Computed values

Formula, Symmetry, Method, Remark, Calculated E_g [eV], experiment
NaNdBr4, "P-1, triclinic", HSE, 4f levels left out, 4.6, -
Bi2OF4, "C2/c, monoclinic", r²SCAN, -, 4.8, -
ZnSiAsP, "I2_12_12_1, orthorhombic", G0W0 with spin-orbit coupling, -, 1.9, -
AgInAl4Te8, C2, HSE, -, 1.2, -
LaSiO3F, "P-62c, hexagonal", HSE06 with spin-orbit coupling, -, 7.3, -
Ba2Mg3F10, "C2/m, monoclinic", G0W0 with spin-orbit coupling, -, 11.8, -
α-germanium selenide, "Pnma, orthorhombic", HSE, -, 1.1, "band gap = 1.13 eV (single crystal, room-temperature absorption)"
BaGa2SiS6, P1, r2SCAN+rVV10, -, 3.1, "BaGa2SiS6 (trigonal, R3): band gap = 3.75 eV"